Simulation summary

Ti2C in P42/mnm by DFT-PBEsol => phonon-induced electrical resistivity parallel to the basal plane at 300 K 28.52 micro-ohm cm, c-axis ρe-ph at 300 K 20.51 micro-ohm cm, electron-phonon interaction constant lambda 0.350, conduction-electron mean free path at 300 K 4.891 nm
Y4Ru3In in P4/mmm, on the lattice of Sc4Ru3In by DFT (r2SCAN) => phonon-induced electrical resistivity parallel to the basal plane at 300 K 12.08 micro-ohm cm, c-axis ρe-ph at 300 K 10.32 micro-ohm cm, electron-phonon interaction constant lambda 0.259, conduction-electron mean free path at 300 K 11.91 nm
SrTaPt in P4/nmm by DFT (r2SCAN) => phonon-induced electrical resistivity parallel to the basal plane at 300 K 30.51 micro-ohm cm, c-axis ρe-ph at 300 K 204.8 micro-ohm cm, electron-phonon interaction constant lambda 0.414, conduction-electron mean free path at 300 K 4.545 nm
CaCu2GeSi in I4mm by DFT (r2SCAN) => phonon-induced electrical resistivity parallel to the basal plane at 300 K 10.79 micro-ohm cm, c-axis ρe-ph at 300 K 7.101 micro-ohm cm, electron-phonon interaction constant lambda 0.284, conduction-electron mean free path at 300 K 13.83 nm
PtAu2Zn in P4mm, on the lattice of NiAu2Zn by DFT (r2SCAN) => phonon-induced electrical resistivity parallel to the basal plane at 300 K 4.584 micro-ohm cm, c-axis ρe-ph at 300 K 4.069 micro-ohm cm, electron-phonon interaction constant lambda 0.206, conduction-electron mean free path at 300 K 26.35 nm
TaV2W3C3 in P3m1, on the lattice of TaNb2W3C3 by DFT-PBEsol => phonon-induced electrical resistivity parallel to the basal plane at 300 K 17.56 micro-ohm cm, c-axis ρe-ph at 300 K 19.33 micro-ohm cm, electron-phonon interaction constant lambda 0.333, conduction-electron mean free path at 300 K 7.037 nm
Lu2Ga in I4/mmm, on the lattice of Y2Ga by DFT-PBEsol => phonon-induced electrical resistivity parallel to the basal plane at 300 K 35.90 micro-ohm cm, c-axis ρe-ph at 300 K 84.76 micro-ohm cm, electron-phonon interaction constant lambda 0.436, conduction-electron mean free path at 300 K 4.431 nm
LaIrSiN in P4/nmm by DFT (r2SCAN) => phonon-induced electrical resistivity parallel to the basal plane at 300 K 38.65 micro-ohm cm, c-axis ρe-ph at 300 K 32.87 micro-ohm cm, electron-phonon interaction constant lambda 0.499, conduction-electron mean free path at 300 K 5.745 nm
Ca2AuAl7 in P-4m2 by DFT (r2SCAN) => phonon-induced electrical resistivity parallel to the basal plane at 300 K 10.18 micro-ohm cm, c-axis ρe-ph at 300 K 77.50 micro-ohm cm, electron-phonon interaction constant lambda 0.206, conduction-electron mean free path at 300 K 17.34 nm
TiRhCu2 in P4/mmm by DFT (r2SCAN) => phonon-induced electrical resistivity parallel to the basal plane at 300 K 34.82 micro-ohm cm, c-axis ρe-ph at 300 K 75.40 micro-ohm cm, electron-phonon interaction constant lambda 0.448, conduction-electron mean free path at 300 K 2.812 nm
TiWIr6 in P4/mmm by DFT (r2SCAN) => phonon-induced electrical resistivity parallel to the basal plane at 300 K 8.764 micro-ohm cm, c-axis ρe-ph at 300 K 9.120 micro-ohm cm, electron-phonon interaction constant lambda 0.229, conduction-electron mean free path at 300 K 17.47 nm
bct indium by DFT-PBEsol => phonon-induced electrical resistivity parallel to the basal plane at 300 K 7.311 micro-ohm cm, c-axis ρe-ph at 300 K 7.577 micro-ohm cm, electron-phonon interaction constant lambda 0.858, conduction-electron mean free path at 300 K 10.11 nm [experiment: resistivity = 8.33 μΩ cm (in the basal plane, 298 K), resistivity = 8 μΩ cm (tetragonal, single crystal, along c, 298 K), electron–phonon coupling constant = 0.805 (inversion of superconducting tunnelling spectra)]